Experimentally, ZrN (Fm-3m) has a shear modulus of 157 GPa (cubic rocksalt), a Young's modulus of 510 GPa (fcc), a Poisson's ratio of 0.25, a C11 of 471 GPa (rock salt) and a C12 of 88 GPa (rock salt). According to vdW-DF3-opt2, rock-salt ZrN has a G (polycrystalline average) of 155 GPa, a polycrystalline Young's modulus E of 388 GPa, a polycrystalline Poisson's ratio ν of 0.253, a second-order elastic constant C11 of 568 GPa, a second-order elastic constant C12 of 109 GPa and a second-order elastic constant C13 of 109 GPa.

As measured, MgAg (Pm-3m) has a bulk modulus of 66.2 GPa (single crystal, 250 K, adiabatic). At the vdW-DF2 level, B2 MgAg [Pm-3m, cubic] shows a compression modulus of 54 GPa.

Experimentally, N4 Th3 (R-3m) has a volume of 16.96 Å³/atom (diffraction). According to rev-vdW-DF2, N4 Th3 [R-3m, rhombohedral] has a mean atomic volume of 16.8 Å³ per atom.

In the lab, Cd6 Yb1 (I23) shows a volume of 22.76 Å³/atom (diffraction). According to BLYP, Cd6 Yb1 [I23, cubic] has a mean atomic volume of 25.9 Å³ per atom.

When ScIr2 (Fd-3m) is measured, the volume is 16.53 Å³/atom (diffraction). According to MS2, C15 ScIr2 has a mean atomic volume of 16.4 Å³ per atom.

Experiment gives Br1 Cd1 Hg1 S1 (orthorhombic) a band gap of 2.41 eV. According to DFT-r2SCAN, Br1 Cd1 Hg1 S1 [Cmmm, orthorhombic] has a calculated band gap of 0.00 eV.

According to evGW0, Ba1 O1 S1 Zn1 [Cmcm, orthorhombic] (using the r²SCAN-relaxed structure) has a calculated smallest direct gap of 4.43 eV.

When Ba1 Cu1 Er2 O5 (Pnma) is measured, a = 12.12, b = 5.613, c = 7.093 Å (diffraction, on the paper's own axes). According to r2SCAN0, Ba1 Cu1 Er2 O5 [Pnma, orthorhombic] has a unit-cell edge length a of 12.011 angstrom, a b of 5.593 angstrom and a lattice constant c of 7.037 angstrom.

At the revTPSS level, Co1 Ga2 O4 [Imma, orthorhombic] shows a mean atomic volume of 10.4 Å³ per atom.

Experimentally, Ag2WO4 (Fd-3m) has a = 9.335 Å (powder X-ray diffraction). According to LAK, γ-Ag2WO4 [Fd-3m] has a unit-cell edge length a of 9.479 angstrom.

As measured, Lu5 Si3 (P63/mcm) has a volume of 22.35 Å³/atom (diffraction). At the HSE06+D3 level, Lu5 Si3 [P63/mcm, hexagonal] shows a mean atomic volume of 21.6 Å³ per atom.

As measured, NaFeO2 (Pna21) has a volume of 13.60 Å³/atom (diffraction). At the DFT-r2SCAN level, NaFeO2 [Pna21] shows a mean atomic volume of 13.4 Å³ per atom.

When Na1 P2 S6 Sm1 (P21/c) is measured, the volume is 21.80 Å³/atom (diffraction). At the optB86b-vdW level, Na1 P2 S6 Sm1 [P21/c, monoclinic] shows a mean atomic volume of 21.6 Å³ per atom.

In experiments on Cd2 O4 Sn1 (Pbam), a = 5.546, b = 9.888, c = 3.193 Å (diffraction, on the paper's own axes). According to HSEsol, Cd2 O4 Sn1 [Pbam, orthorhombic] has a unit-cell edge length a of 5.521 angstrom, a b of 9.845 angstrom and a lattice constant c of 3.169 angstrom.

In experiments on SnO2 (P42/mnm), the longitudinal speed of sound is 7.062 km/s (rutile, 298 K, Hill average from single-crystal constants, ultrasonic pulse), the transverse speed of sound is 3.84 km/s (rutile) and the Debye temperature is 563 K (rutile). According to r2SCAN+D3, rutile SnO2 [P42/mnm, tetragonal] has a longitudinal sound velocity of 7.03 km s⁻¹, a transverse sound velocity of 3.78 km s⁻¹ and a θ_Debye of 534 K.

At the DFT-r2SCAN level, La5 Si3 [I4/mcm, tetragonal] shows a cohesion energy of 4.89 eV per atom.